Au7TlO4 [C2/m]
functional: GGA-PBE
volume: 19.7 Å^3/atom

PbSi5C4Ge2 [R3]
functional: mBJ
average electron effective mass: 0.63 m₀

omeiite (OsAs2) [Pnnm], +1.5% biaxial strain parallel to (010)
functional: LDA
remark: without LO-TO splitting
maximum zone-center phonon frequency (no LO-TO splitting): 317 cm^-1

Zn3Sn3As4 [P-42m]
functional: GGA-PBE
a-axis length: 6.454 Å
lattice parameter c: 6.380 Å
density: 5.324 g cm⁻³
mean nearest-neighbour distance: 2.711 Å
distance from zinc to the closest atom in its first coordination shell: 2.590 Å
longest center-to-vertex distance in the Zn coordination polyhedron: 2.640 Å

W2Mo2Se3Te5 [P3m1], +1% uniaxial strain along [0001]
functional: rev-vdW-DF2
computed direct band gap: 0.436 eV

BiSi3 [Im-3m]
functional: LDA (VWN)
density of states N(E) averaged over approximately EF ± 0.2 eV: 0.553 states/eV per atom

FeCoPdCu [Pmmm]
functional: PET-OMat-S (machine-learned potential)
remark: without LO-TO splitting
maximum zone-center phonon frequency (no LO-TO splitting): 252 cm^-1

Ti2Nb2VN5 [I4mm], +2% biaxial strain in the (100) plane
functional: GGA-PBEsol
volume: 9.9 Å^3/atom

wurtzite CdTe [P63mc]
functional: GGA-PBEsol
bulk modulus K: 42 GPa
lab value: CdTe (F-43m): bulk modulus 42.4 GPa

Mo2W5 [I4/mmm], +1.2% biaxial strain parallel to (001)
functional: r²SCAN
density of states N(E) averaged over approximately EF ± 0.2 eV: 0.470 states/eV per atom

ordered Ge0.1Si0.9 [I-4]
functional: r²SCAN
density: 2.656 g cm⁻³
mean nearest-neighbour distance: 2.359 Å
a-axis length: 8.633 Å
lattice parameter c: 5.460 Å
mean Ge-site bond distance (CN = 4): 2.399 Å

rock-salt VN
functional: MS2
volume: 8.6 Å^3/atom
lab value: volume 8.82 Å³/atom (293 K, diffraction)

MgAg2 [Immm], -0.75% uniaxial strain along [001]
functional: r²SCAN
frequency of the lowest Γ-point optical mode (negative values denote imaginary frequencies): 105.1 cm^-1

NiAs-type NiBi [P63/mmc], +1% uniaxial strain along [0001]
functional: r²SCAN
remark: without LO-TO splitting
maximum zone-center phonon frequency (no LO-TO splitting): 201 cm^-1

PbVCO [P3m1]
functional: r²SCAN
computed band gap: 0.00 eV

ordered ZnS0.5Se0.5 [P3m1]
functional: GGA-PBEsol
remark: doubtful: it includes the strain energy of another functional's geometry
formation energy: -0.72 eV atom⁻¹